Nb3SnS5Se3 (P3m1), at 2 GPa by vdW-DF2 => near-Fermi-level density of states (DOS, window half-width ≈ 0.4 eV) 0.518 states/eV per atom
La2Pt8NiPd (P-6m2) by HISS => near-Fermi-level density of states (DOS, window half-width ≈ 0.4 eV) 0.522 states/eV per atom
In$_{4}$Co$_{6}$NiAu (P3m1, #156) by vdW-DF2 => near-Fermi-level density of states (DOS, window half-width ≈ 0.4 eV) 1.141 states/eV per atom, spin polarization ratio near the Fermi energy -56.58 %, maximum local spin moment 1.693 μ_B
GaIn$_{5}$Co$_{8}$Ru$_{2}$ (I4/mmm, #139) by r2SCAN => near-Fermi-level density of states (DOS, window half-width ≈ 0.4 eV) 0.591 states/eV per atom, spin polarization ratio near the Fermi energy -23.07 %, maximum local spin moment 1.816 μ_B
C$_{6}$H$_{8}$N$_{8}$Se$_{8}$ (C2/m, #12), pressurized to 3 GPa by r2SCAN => near-Fermi-level density of states (DOS, window half-width ≈ 0.4 eV) 0.129 states/eV per atom
SnGe$_{5}$ (P2$_{1}$/m, #11) by r²SCAN+SOC => near-Fermi-level density of states (DOS, window half-width ≈ 0.4 eV) 0.041 states/eV per atom
Pd8Sn3Pb (Pm), -2% uniaxial strain along [100] by PBEsol => near-Fermi-level density of states (DOS, window half-width ≈ 0.4 eV) 0.372 states/eV per atom, E(ε) − E(0) 2.277 meV atom⁻¹, tension-positive uniaxial stress -2.403 GPa
Mn$_{2}$YC$_{2}$ (I4/mmm, #139), AFM, alternating (100) planes by LDA => near-Fermi-level density of states (DOS, window half-width ≈ 0.4 eV) 0.859 states/eV per atom, maximum local spin moment 0.000 μ_B
CuInTlCl$_{2}$Br$_{2}$ (Cmcm, #63) by WC => near-Fermi-level density of states (DOS, window half-width ≈ 0.4 eV) 0.439 states/eV per atom
cubic scandium dodecaboride by HISS => near-Fermi-level density of states (DOS, window half-width ≈ 0.4 eV) 0.065 states/eV per atom
silicon ditelluride (Pa$\bar{3}$, #205), +1.6% [111] uniaxial strain, lateral dimensions fixed by HSE06 => near-Fermi-level density of states (DOS, window half-width ≈ 0.4 eV) 0.487 states/eV per atom
Pt$_{3}$WS$_{8}$ (C2/m, #12) by r²SCAN+rVV10 => near-Fermi-level density of states (DOS, window half-width ≈ 0.4 eV) 0.237 states/eV per atom
Sr2ZrBiO6 (P21/c), +1.5% uniaxial strain along [010] by PBEsol => near-Fermi-level density of states (DOS, window half-width ≈ 0.4 eV) 0.209 states/eV per atom, E(ε) − E(0) 1.558 meV atom⁻¹, tension-positive uniaxial stress 2.484 GPa
SnSi6CGe6 (R3m) by GFN1-xTB (tight binding) => near-Fermi-level density of states (DOS, window half-width ≈ 0.4 eV) 0.106 states/eV per atom
Y$_{8}$C$_{2}$BiAs$_{3}$ (Amm2, #38), in the Y$_{8}$C$_{2}$BiSb$_{3}$ lattice by PBEsol => near-Fermi-level density of states (DOS, window half-width ≈ 0.4 eV) 0.725 states/eV per atom
In$_{3}$Co (P4$_{2}$/mnm, #136), +0.75% [110] uniaxial strain by optPBE-vdW (remark: doubtful: the average over energy may be far from the value at the Fermi level itself, and can even change the other way) => near-Fermi-level density of states (DOS, window half-width ≈ 0.4 eV) 0.461 states/eV per atom
Ir$_{4}$MnGe$_{6}$ (I$\bar{4}$2m, #121) by r2SCAN (remark: not the ground state) => near-Fermi-level density of states (DOS, window half-width ≈ 0.4 eV) 0.189 states/eV per atom, spin polarization ratio near the Fermi energy -8.41 %, G$_{VRH}$ 75.42 GPa, aggregate Young's modulus Y (VRH) 196.9 GPa, single-crystal elastic constant C11 288.8 GPa, single-crystal elastic constant C12 107.9 GPa
RuMnCsO$_{6}$ (P$\bar{3}$1m, #162) by BEEF-vdW => near-Fermi-level density of states (DOS, window half-width ≈ 0.4 eV) 0.429 states/eV per atom, spin polarization ratio near the Fermi energy 24.20 %, maximum local spin moment 1.811 μ_B
InBNSb (P3m1, #156) by rev-vdW-DF2 => near-Fermi-level density of states (DOS, window half-width ≈ 0.4 eV) 0.172 states/eV per atom
Zr4WGe3 (I4/mcm) by vdW-DF3-opt1 => near-Fermi-level density of states (DOS, window half-width ≈ 0.4 eV) 0.598 states/eV per atom
V11Co (Immm) by HISS => near-Fermi-level density of states (DOS, window half-width ≈ 0.4 eV) 0.927 states/eV per atom
tetragonal spinel V$_{2}$ZnO$_{4}$, pressurized to 6 GPa by PBEsol => near-Fermi-level density of states (DOS, window half-width ≈ 0.4 eV) 0.595 states/eV per atom, maximum local spin moment 1.498 μ_B; vs lab value: V2ZnO4 (I41/amd) at ambient pressure: ordered moment = 0.65 μB (for V, 1.8 K, neutron powder diffraction)
U4B3C5 (Pmm2), +3.6% uniaxial strain along [100] by HSE06 => near-Fermi-level density of states (DOS, window half-width ≈ 0.4 eV) 0.682 states/eV per atom
Nb$_{5}$TaC$_{3}$Te$_{6}$ (Cm, #8), in the TaNb$_{5}$C$_{3}$Se$_{6}$ lattice by HSE06+D3(BJ) => near-Fermi-level density of states (DOS, window half-width ≈ 0.4 eV) 0.214 states/eV per atom